First-principles data

Task: estimate the PBEsol+DMFT result for NiIrHf in No. 11.
Answer: calculated VBM–CBM gap 0.00 eV

Q: What does HSE06 give for Ni2CeAs2 in No. 129?
A: The calculated VBM–CBM gap is 0.00 eV.

Task: estimate the HSE06 result for TaSe4 in P4/mcc.
Answer: calculated VBM–CBM gap 0.00 eV

Q: What does r²SCAN+SOC give for the Zn5CuAg4 (110) surface in No. 123 (8.3 Å film)?
A: The calculated VBM–CBM gap is 0.00 eV.

Task: estimate the r2SCAN result for a (110) film of HfZrCSi (about 12 Å thick (on the ordered crystal's own axes), with Ti for the outermost Si).
Answer: calculated VBM–CBM gap 0.00 eV

Measurements on bulk Ga2PAs (alloy, F-43m) find a band gap of 2.0 eV (300 K).
Q: What does GLLB-SC give for the (100) surface of Ga2PAs in Pca21 (10.2 Å film)?
A: The calculated VBM–CBM gap is 1.49 eV.

Q: What does HSE06 give for IrRuMo4WTa in No. 25?
A: The calculated VBM–CBM gap is 0.00 eV.

As measured, GeS (orthorhombic distorted rocksalt, Pnma) has a band gap of 1.7 eV.
Q: What does HSE06+D3 give for GeS in Imma?
A: The calculated VBM–CBM gap is 0.81 eV.

Q: What does HSE12s give for Sc3As2S in No. 12?
A: The calculated VBM–CBM gap is 0.00 eV.

Task: estimate the PBEsol result for the AgCoY2 (110) surface in No. 123 (7.1 Å film).
Answer: calculated VBM–CBM gap 0.00 eV

Task: estimate the PBEsol+SOC result for the Al3CrLa2 (10-10) surface in No. 194 (4.9 Å film).
Answer: calculated VBM–CBM gap 0.00 eV

Q: What does HSE06 give for SnAuPd5Cu in No. 38?
A: The calculated VBM–CBM gap is 0.00 eV.

Q: What does r2SCAN give for Al4GaLa3O12 in No. 8?
A: The calculated VBM–CBM gap is 4.18 eV.

Q: What does HSE12 give for the Zn2Rh5Ti (100) surface in No. 139 (7.8 Å film)?
A: The calculated VBM–CBM gap is 0.00 eV.

Task: estimate the HSE06 result for SrAu3Si2 in C2/m.
Answer: calculated VBM–CBM gap 0.00 eV

Q: What does HSE06+D3(BJ) give for Ag2TeCl6 in No. 148?
A: The calculated VBM–CBM gap is 3.35 eV.

Q: What does HISS give for MoV in No. 59?
A: The calculated VBM–CBM gap is 0.00 eV.

Q: What does HISS give for the ordered Cd0.4Zn0.6S0.8Se0.2 (100) surface in No. 44 (7.9 Å film)?
A: The calculated VBM–CBM gap is 3.32 eV.

Task: estimate the r²SCAN+SOC result for the Y5CS5 (100) surface in No. 12 (11.5 Å film).
Answer: calculated VBM–CBM gap 0.00 eV

In experiments on NbBiO4 (phase not stated), the band gap is 3.5 eV.
Q: What does rSCAN give for NbBiO4 in No. 88?
A: The calculated VBM–CBM gap is 3.28 eV.

Q: What does HISS give for the AgNi2Co3 (11-20) surface in No. 187 (5.1 Å film)?
A: The calculated VBM–CBM gap is 0.00 eV.

Task: estimate the HISS result for InAlCl6 in C2.
Answer: calculated VBM–CBM gap 6.00 eV

Q: What does HSE06 give for the (0001) surface of Au3SnBi3 in R-3 (11.3 Å film)?
A: The calculated VBM–CBM gap is 0.00 eV.

In the lab, AgSbTe2 (alloy, Fm-3m) shows an optical gap of 0.38 eV (295 K, infrared diffuse reflectance onset).
Task: estimate the r²SCAN+rVV10 result for D4-ordered AgSbTe2.
Answer: calculated VBM–CBM gap 0.00 eV

Q: What does LAK give for Pd2La2O5 in No. 84?
A: The calculated VBM–CBM gap is 1.67 eV.

Task: estimate the HISS result for the WNbO4 (110) surface in No. 109 (9.8 Å film) (remark: doubtful).
Answer: calculated VBM–CBM gap 0.60 eV

Q: What does HSE06 give for the CoScC2 (100) surface in No. 129 (11.6 Å film)?
A: The calculated VBM–CBM gap is 0.00 eV.

Task: estimate the HSE06 result for Mg2BaP2O8 in No. 147.
Answer: calculated VBM–CBM gap 6.68 eV

Q: What does r²SCAN+SOC give for the (100) surface of In2AlN2As in Imm2 (7.3 Å film)?
A: The calculated VBM–CBM gap is 1.10 eV.

Task: estimate the HSE06 result for Hg2Mg2Zn2SSe5 in Cm.
Answer: calculated VBM–CBM gap 1.74 eV

Q: What does HSE12s give for Sr2AgBi in Fm-3m (remark: doubtful: the gap is so narrow that the bands may be crossed or inverted)?
A: The calculated VBM–CBM gap is 0.05 eV.

Task: estimate the HSE06 result for In2Au3Pd4 in No. 12.
Answer: calculated VBM–CBM gap 0.00 eV